{"compound": "trigonal HfSeTe", "space_group": "P3m1, trigonal", "system": "pressurized to 3 GPa", "method": "r2SCAN+rVV10", "volume per atom [Å³/atom]": 25.9}
{"compound": "Pt6Zn2N", "space_group": "Fm-3m", "method": "HISS", "volume per atom [Å³/atom]": 14.2}
{"compound": "monoclinic MgHfAs2", "space_group": "C2/m, monoclinic", "method": "DFT (LDA)", "volume per atom [Å³/atom]": 19.7}
{"compound": "cinnabar (HgS)", "space_group": "P3221", "system": "-4.5% biaxial strain in the (10-10) plane", "measured": "unstrained HgS (P3221): volume = 23.55 Å³/atom (diffraction)", "method": "MACE-MPA-0+D3(BJ) (machine-learned potential)", "volume per atom [Å³/atom]": 22.7}
{"compound": "Rb2TaSBr5", "space_group": "I4mm", "method": "DFT-r2SCAN", "volume per atom [Å³/atom]": 32.7}
{"compound": "tetragonal ordered Ba0.5Sr0.5SnN2", "space_group": "I-4, tetragonal", "method": "DFT-r2SCAN", "volume per atom [Å³/atom]": 17.8}
{"compound": "trigonal Sc3C2", "space_group": "P-3m1, trigonal", "method": "DFT-PBEsol", "volume per atom [Å³/atom]": 16.1}
{"compound": "ZnAlBiTe", "space_group": "Cm", "method": "DFT-PBEsol", "volume per atom [Å³/atom]": 30.0}
{"compound": "cubic Cs2NaInH6", "space_group": "Fm-3m, cubic", "method": "OFR2", "volume per atom [Å³/atom]": 16.7}
{"compound": "monoclinic In3AlGa2P5Bi", "space_group": "Cm, monoclinic", "method": "DFT-r2SCAN", "volume per atom [Å³/atom]": 24.7}
{"compound": "hexagonal Mo4Al3", "space_group": "P6/mmm, hexagonal", "method": "HSEsol", "volume per atom [Å³/atom]": 14.4}
{"compound": "tetragonal SnSi2", "space_group": "I-4m2, tetragonal", "system": "pressurized to 6 GPa", "method": "PET-OMAD-S (machine-learned potential)", "volume per atom [Å³/atom]": 22.6}
{"compound": "orthorhombic ScHfB4", "space_group": "Immm, orthorhombic", "method": "DFT-r2SCAN", "volume per atom [Å³/atom]": 9.9}
{"compound": "HfAu6Ga", "space_group": "P4/mmm", "method": "DFT-r2SCAN", "volume per atom [Å³/atom]": 17.9}
{"compound": "tetragonal ordered Hf0.5Zr0.5Zn", "space_group": "P4/mmm, tetragonal", "method": "DFT (LDA)", "volume per atom [Å³/atom]": 16.8}
{"compound": "monoclinic ordered Sc0.5Ga0.25Al0.25N", "space_group": "C2/m, monoclinic", "system": "pressurized to 2 GPa", "method": "DFT-PBEsol", "volume per atom [Å³/atom]": 9.9}
{"compound": "monoclinic Na5InO4", "space_group": "C2/m, monoclinic", "method": "DFT-HSE06", "volume per atom [Å³/atom]": 15.5}
{"compound": "orthorhombic PbHg4S5", "space_group": "Imm2, orthorhombic", "method": "DFT-r2SCAN", "volume per atom [Å³/atom]": 27.7}
{"compound": "orthorhombic Al3BP2As2", "space_group": "Pmm2, orthorhombic", "method": "DFT-PBEsol", "volume per atom [Å³/atom]": 19.2}
{"compound": "monoclinic ordered Cs0.5Rb0.5AlS2", "space_group": "C2, monoclinic", "system": "uniaxial [010] strain of -1%", "method": "MACE-MPA-0 (machine-learned potential)", "volume per atom [Å³/atom]": 30.8}
{"compound": "monoclinic Co2SbAsTe2", "space_group": "P21, monoclinic", "method": "PET-MAD-S 1.6 (machine-learned potential)", "volume per atom [Å³/atom]": 19.2}
{"compound": "tetragonal Li2MgH4", "space_group": "I4/mmm, tetragonal", "method": "DFT-r2SCAN", "volume per atom [Å³/atom]": 10.4}
{"compound": "monoclinic CaAuLi", "space_group": "Cm, monoclinic", "method": "PET-MAD-S 1.6 (machine-learned potential)", "volume per atom [Å³/atom]": 22.0}
{"compound": "NaCl-type SrO", "measured": "volume = 14.99 Å³/atom (diffraction)", "method": "PET-OMAD-S (machine-learned potential)", "volume per atom [Å³/atom]": 16.8}
{"compound": "trigonal ordered Ge0.25Si0.75", "space_group": "P3m1, trigonal", "system": "biaxial ε∥ = +2.4%, (0001) plane", "method": "mBEEF", "remark": "doubtful: the cells may differ in a second way, such as a distortion that only some of them made, so their differences needn't come from the stated change", "volume per atom [Å³/atom]": 21.2}
{"compound": "monoclinic Mg3Zn3S2Se4", "space_group": "Cm, monoclinic", "method": "DFT-HSE06", "volume per atom [Å³/atom]": 23.6}
{"compound": "orthorhombic PbSeS", "space_group": "Ima2, orthorhombic", "method": "PET-MAD-S 1.6 (machine-learned potential)", "volume per atom [Å³/atom]": 25.7}
{"compound": "monoclinic YScAl2N4", "space_group": "P2/m, monoclinic", "system": "biaxial ε∥ = +3.6%, (001) plane", "method": "mBEEF", "volume per atom [Å³/atom]": 11.2}
{"compound": "AlN", "space_group": "Fm-3m", "measured": "AlN (P63mc): volume = 10.43 Å³/atom (diffraction)", "method": "DFT (LDA)", "volume per atom [Å³/atom]": 8.1}
{"compound": "rhombohedral Sc5AlSb6", "space_group": "R3, rhombohedral", "method": "DFT-r2SCAN", "volume per atom [Å³/atom]": 31.0}
{"compound": "monoclinic MgAu2SiSSe3", "space_group": "Cm, monoclinic", "method": "MACE-MPA-0 (machine-learned potential)", "volume per atom [Å³/atom]": 24.8}
{"compound": "CdAu2F8", "space_group": "C2/m", "measured": "CdAu2F8 (P4/mcc): volume = 15.55 Å³/atom (diffraction)", "method": "DFT (LDA)", "volume per atom [Å³/atom]": 14.0}